Calculated properties

Within HISS, Pb3MgSe4 (space group P4/mmm) is found to have a calculated band gap of 0.8 eV.

BSiPN4 (space group R3) (+4.5% biaxial strain in the (10-10) plane, other dimensions held) was studied in DFT (PBEsol), where its calculated band gap equals 3.7 eV.

Within DFT (PBEsol), GaTa2C (space group R-3m, #166) is found to have a V/N of 14 Å³ per atom.

Within DFT (PBEsol), Al3CoTa2 (space group R-3m, #166) is found to have an in-plane ρλ product of 13.38 10⁻¹⁶ Ω m², a bulk resistivity × MFP, c direction of 11.77 10⁻¹⁶ Ω m², a VRH Poisson's ratio of 0.235, a longitudinal acoustic velocity (polycrystalline average) of 5.961 km/s, an aggregate shear-wave velocity VS of 3.510 km/s and a Debye temperature from elastic constants of 476.1 K.

Hg2MgSSe2 (space group Cmc21, #36) was studied in r2SCAN meta-GGA, where its formation energy from the elements equals -0.7 eV atom⁻¹.

Within DFT (PBEsol), In3Au2Sb (space group R3m, #160) is found to have a formation energy from the elements of -0.2 eV atom⁻¹.

NbTiPb2O6 (space group P4/mmm, #123) was studied in DFT (PBEsol), where its density of states N(E) averaged over approximately EF ± 0.2 eV equals 0.242 states/eV per atom.

Measurements on K2ZnCl4 (Pna21) find a volume of 28.60 Å³/atom (diffraction). Within PET-OMat-S (machine-learned potential), KZC (space group I4/mmm, #139) is found to have a V/N of 28 Å³ per atom.